formula, symmetry, case, functional, remark, highest optical phonon frequency at Γ [cm-1], experimental value
Ir2Cu2Ni, "R-3m, #166", -, PBEsol, without LO-TO splitting, 281, -
Au2B, "Pnnm, #58", in the unit cell of Pt2B, r²SCAN, without LO-TO splitting, 561, -
beta-Cu2HgI4, -, -, LDA, without LO-TO splitting, 162, -
Hf2TaNbN4, "P3m1, #156", -, MACE-MPA-0 (machine-learned potential), without LO-TO splitting, 624, -
D022 TaAl3, "I4/mmm, #139", +1.5% shear deformation between [100] and [001], EAM (force field), without LO-TO splitting, 278, -
ZrGeSb, "P4/nmm, #129", "uniaxial strain ∥ [001]: +2%, transverse dimensions constant", r²SCAN, without LO-TO splitting, 203, -
ScHfPtZn, "P4mm, #99", -, PET-OMAD-S (machine-learned potential), without LO-TO splitting, 238, -
MgCd2HgTe4, "Pm, #6", P = 4 GPa, PBE0, without LO-TO splitting, 282, -
CaF2-type FeSi2, -, biaxially strained by +0.5% in the (111) plane, MACE-MPA-0 (machine-learned potential), without LO-TO splitting, 274, -
Zn2SnTe2Se2, "P2, #3", -, PBEsol, without LO-TO splitting, 212, -
Zr2AgCu, "P4mm, #99", -, HSE06, without LO-TO splitting, 222, -
GaAl3B2Sb6, "P3m1, #156", -, r²SCAN, without LO-TO splitting, 571, -
Na2InYI6, "R3, #146", in the unit cell of Na2InBiI6, PBEsol, without LO-TO splitting, 161, -
cubic perovskite KTaO3, -, -, r²SCAN, without LO-TO splitting, 531, "highest zone-centre phonon 543 cm⁻¹ (powder, 300 K, infrared reflectivity)"
Zr2PtSi2, "Immm, #71", -, PBEsol, without LO-TO splitting, 462, -
alpha-Bi2SeO5, -, biaxially strained by +1.5% in the (001) plane, r2SCAN+D3(BJ), without LO-TO splitting, 816, -
Ti2HfSn, Cmcm, -, PET-OMat-S (machine-learned potential), without LO-TO splitting, 256, -
β-MoNi4, -, -, PET-OMat-S (machine-learned potential), without LO-TO splitting, 251, -
W2Co3Al, "Cmmm, #65", "(001) in-plane biaxial strain of -3.6%, no out-of-plane cell relaxation", PBEsol, without LO-TO splitting, 494, -
LiHgCl3, "C2/m, #12", -, r2SCAN+D3(BJ), without LO-TO splitting, 318, -
CrCoPt2, "P4/mmm, #123", -, r²SCAN, without LO-TO splitting, 246, -
Ag2Al, "Cmmm, #65", -, vdW-DF2, without LO-TO splitting, 177, -
Rb2NaInF6, Fm-3m, -, HSE06, without LO-TO splitting, 507, -
Cs2HfBr5I, "I4mm, #107", uniaxially strained by -1% along [110], r²SCAN, without LO-TO splitting, 196, -
A15 V3Au, -, biaxially strained by -1.6% in the (110) plane, PET-MAD-S 1.6 (machine-learned potential), without LO-TO splitting, 264, -
Ag2Rh5, "I4/mmm, #139", uniaxially strained by +3% along [001], r²SCAN, without LO-TO splitting, 223, -
beta-cristobalite SiO2, "I-42d, #122", +1.5% shear deformation between [110] and [001], r²SCAN, without LO-TO splitting, 1138, "unstrained SiO2 (rutile (stishovite), P42/mnm): highest zone-centre phonon 967 cm⁻¹ (Raman scattering)"
ZrRh2Li, "P4/mmm, #123", -, PBEsol, without LO-TO splitting, 456, -
AgBi3S6, P-1, -0.8% uniaxial strain along [010], optPBE-vdW, without LO-TO splitting, 314, -
Ta2W2Ir, "I4/mmm, #139", -, HISS, without LO-TO splitting, 219, -
LaZrPO6, "P312, #149", -, PBEsol, without LO-TO splitting, 726, -
TiCu2Al, Fm-3m, +1% biaxial strain in the (110) plane, PET-OMAD-S (machine-learned potential), without LO-TO splitting, 285, -